First-principles data

[PBEsol] RbVBr3 [P63/mmc, No. 194], uniaxial ε_[1-100] = +1.5%, ε⊥ = 0: net magnetic moment = 0.6 μB/atom
[PBEsol+SOC] Heusler HfCo2Ga: net magnetic moment = 0.2 μB/atom; vs measured: saturation moment per atom 0.15 μB